DFT results

formula; space group; system; theory; remark; V/N [Å³/atom]; measured
GeSi₃; No. 143; -; PET-OMAD-S (machine-learned potential); -; 20.6; -
La₂Mg₁₇; No. 194; -2% equibiaxial strain in (11-20); PBE; -; 24.1; unstrained La2Mg17 (P63/mmc): volume 25.05 Å³/atom (diffraction)
NbHf₂C₂N; No. 156; -; PET-MAD-S 1.6 (machine-learned potential); -; 11.9; -
NiTi₂HfSi₄; No. 6; +1.5% equibiaxial strain in (100); PET-OMat-S (machine-learned potential); -; 15.6; -
S; P3221; -; r2SCAN; -; 26.9; S (Fddd): volume 25.32 Å³/atom (diffraction)
MgZn2Se3; Imm2; +4.5% uniaxial strain along [001]; WC; -; 24.5; -
TiZrI₈; No. 5; -1.5% equibiaxial strain in (100); r2SCAN+D3(BJ); -; 38.4; -
platinum (Pt); No. 225; -; EAM (force field); -; 15.1; volume 15.09 Å³/atom (diffraction)
vacancy-ordered double perovskite cesium tin(IV) chloride; No. 225; uniaxial [001] strain of +1.6%; r2SCAN+D3(BJ); -; 30.7; unstrained Cs2SnCl6 (Fm-3m): volume 30.77 Å³/atom (diffraction)
MgZn4S5; R3m; +1% biaxial strain in the (0001) plane; LDA; -; 19.5; -
AgCo2Sn; F-43m; -; PBE; -; 15.2; -
copper aluminum ditelluride (CuAlTe₂); No. 156; +0.5% equibiaxial strain in (0001); PET-MAD-S 1.6+D3(BJ) (machine-learned potential); -; 27.3; -
W₃CrCN₃; No. 156; -; PET-OMat-S (machine-learned potential); -; 9.9; -
Li2MnNbO4; Imma; -; PBE; -; 10.1; -
W2MoCrN4; P-3m1; -1% uniaxial strain along [0001]; PBEsol; doubtful; 9.4; -
CrB4; Immm; -; PBEsol; -; 7.3; volume 7.48 Å³/atom (293 K, diffraction)
NiCoSi₄; No. 166; +1% equibiaxial strain in (10-10); GFN1-xTB (tight binding); -; 14.3; -
NbHfZrN₃; No. 44; -; PBEsol; -; 11.2; -
Zn₄MgS₄Se; No. 160; -; MACE-MPA-0 (machine-learned potential); -; 21.5; -
Pb₄SiGe₃; No. 6; -; PBE; -; 32.4; -
RuIr; P-6m2; -; rev-vdW-DF2; -; 13.9; -
K2TaNbO6; R3m; -; PBE; -; 13.2; -
monoclinic hafnia; No. 14; pressurized to 6 GPa; PBEsol; -; 10.9; HfO2 (P21/c) at ambient pressure: volume 11.53 Å³/atom (diffraction)
In₁₀HgCa; No. 191; -; PBE; -; 30.2; -
α-molybdenum disilicide; -; -; PBE+D2; -; 13.3; volume 13.42 Å³/atom (diffraction)
AuPAsBr; R3m; -; PBE+D3(BJ); -; 24.1; -
wurtzite zinc sulphide; -; uniaxial [1-100] strain of +3%; PBEsol; -; 19.5; unstrained ZnS (P63mc): volume 19.81 Å³/atom (diffraction)
gallium(III) oxide (Ga₂O₃); No. 115; -; SevenNet-l3i5 (machine-learned potential); -; 11.6; Ga2O3 (C2/m): volume 10.44 Å³/atom (273 K, diffraction)
NbTi₂N₃; No. 71; +2.25% equibiaxial strain in (001); r2SCAN; -; 10.2; -
silver(I) arsenate (Ag₃AsO₄); No. 218; -; r2SCAN; -; 14.5; volume 14.31 Å³/atom (diffraction)
indium bismuthide (InBi); No. 59; -; PET-OMat-S (machine-learned potential); -; 30.4; InBi (P4/nmm): volume 29.88 Å³/atom (diffraction)
trigonal Se; P3221; -; MACE-MPA-0+D3(BJ) (machine-learned potential); doubtful: it relaxed to a cell whose proportions differ from the given one's by over 8%; 28.7; volume 27.10 Å³/atom (diffraction)